First-principles data

Within r²SCAN, ScMg$_{2}$ (Cmcm, no. 63) is found to have a calculated bandgap of 0.00 eV.
Within r2SCAN+rVV10, Gd$_{2}$GeI$_{2}$ (P$\bar{3}$m1, no. 164) is found to have a calculated bandgap of 0.36 eV.
RuOs3B4 (P-6m2) was studied in r²SCAN, where its calculated bandgap equals 0.00 eV.
NiAs-type MgSe (P63/mmc) was studied in HSE06, where its calculated bandgap equals 3.37 eV. As measured, MgSe (zinc blende, F-43m) has a band gap of 4.05 eV (300 K).
Within HSE06, sulvanite-type Cu$_{3}$TaS$_{4}$ (P$\bar{4}$3m, no. 215) is found to have a calculated bandgap of 2.91 eV. In experiments on it, the band gap is 2.83 eV (powder, optical spectroscopy).
Within r²SCAN, MgRh$_{6}$P$_{4}$ (P$\bar{6}$m2, no. 187) is found to have a calculated bandgap of 0.00 eV.
Within r2SCAN+rVV10, LiBiTeO6 (P312) is found to have a calculated bandgap of 1.78 eV.
LiBaIn$_{2}$I$_{5}$ (Cmc2$_{1}$, no. 36) was studied in r2SCAN+rVV10, where its calculated bandgap equals 2.19 eV.
Within HSE06, TiGeO$_{4}$ (Pnc2, no. 30) is found to have a calculated bandgap of 4.17 eV.
La$_{2}$PdAu (P2$_{1}$/m, no. 11) was studied in r²SCAN, where its calculated bandgap equals 0.00 eV.
Al$_{2}$H$_{3}$F$_{3}$ (R32, no. 155) was studied in HSE06, where its calculated bandgap equals 5.53 eV.
Li$_{3}$AlN$_{2}$ (Ia$\bar{3}$, no. 206) was studied in HSE06, where its calculated bandgap equals 4.15 eV. As measured, Li3AlN2 (Ia-3) has a band gap of 4.4 eV (direct).
Within HSE06, Sn$_{2}$P$_{2}$Se$_{6}$ (Pc, no. 7) is found to have a calculated bandgap of 2.00 eV. In experiments on Sn2P2Se6 (Pc), the band gap is 2.0 eV (77 K).
Ge2SeS (P21/m) was studied in r2SCAN+rVV10, where its calculated bandgap equals 1.21 eV. Measurements on Ge2SeS (alloy, Pnma) find a band gap of 1.38 eV (polarised absorption and photoreflectance).
ZnCr$_{2}$O$_{7}$ (C2/c, no. 15) was studied in r2SCAN+U, where its calculated bandgap equals 2.42 eV.
AlSbO4 (P-421m) was studied in HSE06, where its calculated bandgap equals 3.66 eV.
Within r²SCAN, ScFeSi (Pnma) is found to have a calculated bandgap of 0.00 eV.
Within HSE06, ZnRh2O4 (Fd-3m) is found to have a calculated bandgap of 2.90 eV. When it is measured, the optical gap is 2.1 eV (absorption onset, p-type).
Na$_{2}$NiO$_{2}$ (Cmc2$_{1}$, no. 36) was studied in HSE06, where its calculated bandgap equals 3.79 eV.
Within HSE06, Ca$_{3}$H$_{2}$F$_{4}$ (P$\bar{3}$m1, no. 164) is found to have a calculated bandgap of 6.48 eV.
Within r²SCAN, Ni$_{2}$MnIn (Fm$\bar{3}$m, no. 225) is found to have a calculated bandgap of 0.00 eV.
Within HSE06, Tl$_{2}$HgO$_{2}$ (I4/mmm, no. 139) is found to have a calculated bandgap of 1.00 eV.
Within r²SCAN, baddeleyite-type NbON is found to have a calculated bandgap of 1.99 eV. Experiment gives NbON (P21/c) a band gap of 2.1 eV (film).
Within r2SCAN+rVV10, KCaSb (P4/nmm, no. 129) is found to have a calculated bandgap of 1.92 eV.